DFT results

orthorhombic RbVCrO6 [Imma, orthorhombic], 2 GPa / r2SCAN+rVV10 / electron effective mass 0.49 electron masses
La2Au4AgPb [R-3m] / r2SCAN meta-GGA / density of states within about 0.2 eV of the Fermi level 0.372 states/eV per atom
HoB2 [P6/mmm] / PBE+U / mean Fermi velocity 5.979 10⁵ m/s / largest spin moment on one atom 3.985 μB
NaCl-type lanthanum monosulfide / SevenNet-l3i5 (machine-learned potential) / longitudinal speed of sound in a polycrystal 4.689 km/s / transverse speed of sound in a polycrystal 2.301 km/s / elastic Debye temperature 261.8 K; vs lab value: Debye temperature = 276 K (calorimetric, low-temperature specific heat)
orthorhombic NbMo [Cmmm, orthorhombic], +5.4% [010]/[001] shear strain / DFT (PBEsol) / density of states within about 0.2 eV of the Fermi level 0.616 states/eV per atom / mean Fermi velocity 7.617 10⁵ m/s / energy relative to the unstrained cell 18.72 meV/atom / shear stress 6.684 GPa
cubic iron [Fm-3m, cubic] / DFT (PBEsol) (remark: doubtful) / largest spin moment on one atom 0.414 μB; vs lab value: Fe (γ (fcc), Fm-3m): ordered moment = 0.7 μB (for Fe, approximate, metastable γ-Fe at low temperature)
tetragonal silica [I41/amd, tetragonal], (100) plane strained biaxially by +3% / DFT (PBEsol) / volume 9.0 Å³ per atom; vs lab value: unstrained SiO2 (P3121): volume = 12.58 Å³/atom (diffraction)
monoclinic AgH4GaO4 [P2/m, monoclinic], 3 GPa / PBEsol+D3 / theoretical band gap 0.92 eV
IrAl2 [P4/mmm], +3% biaxial strain in the (001) plane / DFT (PBE) / lattice constant a 4.419 Å / lattice constant c 2.787 Å / density 7.512 g/cm³ / mean distance to the nearest neighbour 2.612 Å / shortest distance from Ir to its first shell of neighbours 2.612 Å / longest distance from Ir to its first shell of neighbours 2.787 Å
rhombohedral Ga3Al2Sb5 [R3m, rhombohedral] / DFT-LDA / volume 28.0 Å³ per atom
YSc4InN6 [C2/m] / LAK (remark: doubtful: it includes the strain energy of another functional's geometry) / formation energy -1.67 eV per atom
trigonal Ga5AlAs6 [P3m1, trigonal] / HSE06@PBE / theoretical band gap 1.03 eV